Calculated properties

MgCo₃Ni₃Sn₆ (No. 35) was studied in PET-OMat-S (machine-learned potential), where its volume equals 16.5 Å³ per atom.

Fe₃PdB₂ (No. 42) was studied in PBEsol, where its formation energy equals -0.20 eV per atom.

Hg₂PI (No. 156) was studied in PBEsol+D3(BJ), where its formation energy equals -0.12 eV per atom.

RuCo₃Si₈ (No. 65) ((001)-plane biaxial strain: -2.25%) was studied in MACE-MPA-0 (machine-learned potential), where its volume equals 13.2 Å³ per atom.

ordered MgSn₀.₅Ge₀.₅N₂ (No. 7) ((001)-plane biaxial strain: -1%) was studied in PBEsol, where its directionally averaged hole effective mass (harmonic mean) equals 0.492 m₀, its total energy per atom referenced to zero strain equals 1.967 meV per atom and its mean in-plane stress σ∥ (positive = tensile) equals -2.320 GPa.

Within SevenNet-0+D3(BJ) (machine-learned potential), AsI₃ (arsenic triiodide) (No. 148) (at a pressure of 4 GPa) (remark: without LO-TO splitting) is found to have a highest phonon wavenumber at q = 0 (without LO–TO splitting) of 188 1/cm. As measured, AsI3 (R-3) at ambient pressure has a highest zone-centre phonon of 216 cm⁻¹ (solid-state vibrational spectra).

Cs₃As (cesium arsenide) (No. 225) (at a pressure of 2 GPa) was studied in SevenNet-l3i5 (machine-learned potential), where its bulk modulus K equals 23 GPa.

Pb₄Sn₂P₂O₁₃ (No. 44) was studied in PBE, where its conduction-band effective mass equals 0.26 m₀.

Within GFN1-xTB (tight binding), anatase TiO2 (I41/amd) (at 2 GPa) is found to have a volume of 10.0 Å³ per atom. In experiments on TiO2 (I41/amd) at ambient pressure, the volume is 11.36 Å³/atom (diffraction).

ScIn₄GaN₆ (No. 156) ((0001)-plane biaxial strain: +1%) was studied in SevenNet-0 (machine-learned potential), where its volume equals 15.3 Å³ per atom.

B2 NiMn (Pm-3m) was studied in PBEsol, where its net magnetization equals 2.15 μB/atom.

Within r²SCAN+D3(BJ), antifluorite lithium telluride (at a pressure of 0.5 GPa) is found to have a calculated band gap of 2.88 eV.

Within SevenNet-0 (machine-learned potential), Ag2ScAlO4 (P-3m1) is found to have an isotropic shear modulus μ (Hill approximation) of 39.52 GPa, an isotropic Young's modulus in the Voigt–Reuss–Hill (VRH) scheme of 107.6 GPa, a stiffness matrix element C11 of 193.6 GPa, a stiffness matrix element C12 of 77.20 GPa, a stiffness matrix element C13 of 75.63 GPa and a stiffness matrix element C33 of 360.8 GPa.

Within PBE+D3(BJ), WS2 (P63/mmc) (+2.4% biaxial strain in the (0001) plane) is found to have an a of 3.229 Å, a lattice parameter c of 12.03 Å, a density of 7.581 g/cm^3, a ⟨dNN⟩ of 2.424 Å, a distance from sulfur to the closest atom in its first coordination shell of 2.424 Å and a distance from sulfur to the furthest atom in its first coordination sphere of 2.424 Å. As measured, unstrained WS2 (2H, P63/mmc) has a = 3.153, c = 12.323 Å (X-ray diffraction). As measured, unstrained WS2 (tungstenite, hexagonal, P63/mmc) has a density of 7.5 g/cm³ (283 K).

Within PET-MAD-S 1.6 (machine-learned potential), WMoN2 (P63/mmc) (+1.6% biaxial strain in the (0001) plane) is found to have a volume of 10.2 Å³ per atom.

Within vdW-DF-cx, MgCu₃O₄ (No. 215) (at a pressure of 8 GPa) is found to have a calculated band gap of 0.00 eV.

GaAlAsSb (R3m) (+1.5% uniaxial strain along [0001]) was studied in PBE, where its total energy per atom referenced to zero strain equals 1.861 meV per atom and its tension-positive uniaxial stress equals 1.525 GPa.

Within rigid-ion Morse (force field), orthorhombic barium titanate (-2.4% biaxial strain in (001), no Poisson relaxation) (remark: doubtful) is found to have a total energy per atom referenced to zero strain of 19.74 meV per atom and a mean in-plane stress σ∥ (positive = tensile) of -10.89 GPa.

Within rev-vdW-DF2, LiGaO2 (P4mm) is found to have a volume of 13.6 Å³ per atom. As measured, LiGaO2 (Pna21) has a volume of 10.75 Å³/atom (diffraction).

RuWC₂ (No. 156) was studied in PBEsol, where its density equals 10.64 g/cm^3, its ⟨dNN⟩ equals 1.963 Å, its a equals 3.148 Å, its lattice parameter c equals 5.617 Å and its ⟨d⟩ from the Ru site to its 4 NNs equals 1.954 Å.

Within LDA, ordered Mg₀.₅Cd₀.₅Ga₂O₄ (No. 216) is found to have a bulk modulus K of 183 GPa.

Within PBE, TiPt (No. 166) is found to have a formation energy of -0.57 eV per atom.

ordered Pt₂Ge₀.₅Si₀.₅ (No. 26) was studied in PBEsol, where its density equals 16.32 g/cm^3, its ⟨dNN⟩ equals 2.408 Å, its a equals 3.553 Å, its b-axis length equals 7.739 Å, its lattice parameter c equals 6.518 Å and its ⟨d⟩ from the Pt site to its 13 NNs equals 2.884 Å.

Ca₂TiSnO₆ (No. 25) was studied in r2SCAN, where its formation energy equals -2.90 eV per atom.

AlB₃N₄ (No. 187) (at a pressure of 1 GPa) was studied in optB86b-vdW, where its calculated band gap equals 2.20 eV.

Within PBEsol, LaPd₂Si₃ (No. 191) (in the unit cell of LaPd₂Ga₃) is found to have a ⟨dNN⟩ of 2.720 Å and a ⟨d⟩ from the Si site to its 8 NNs of 2.669 Å.

PbCd₂F₆ (No. 139) ((001)-plane biaxial strain: +1.5%) was studied in PBEsol, where its volume equals 14.8 Å³ per atom.

PbMg₄Se₅ (No. 139) (at a pressure of 3 GPa) was studied in optB88-vdW, where its volume equals 22.3 Å³ per atom.

Within PBEsol, SnWO5 (Pm) (remark: doubtful: the gap is so narrow that the bands may be inverted) is found to have a conduction-band effective mass of 0.43 m₀.

Sr₂SbNbO₆ (No. 25) was studied in r2SCAN, where its near-Fermi-level density of states (DOS, window half-width ≈ 0.2 eV) equals 0.264 states/eV per atom.

Within PBE, ordered W₀.₁₂₅Mo₀.₈₇₅ (No. 10) (+1.6% biaxial strain in (100), no Poisson relaxation) (remark: doubtful) is found to have a total energy per atom referenced to zero strain of 13.82 meV per atom.

ordered AgGa₀.₅Al₀.₅O₂ (No. 12) was studied in rSCAN, where its volume equals 10.9 Å³ per atom.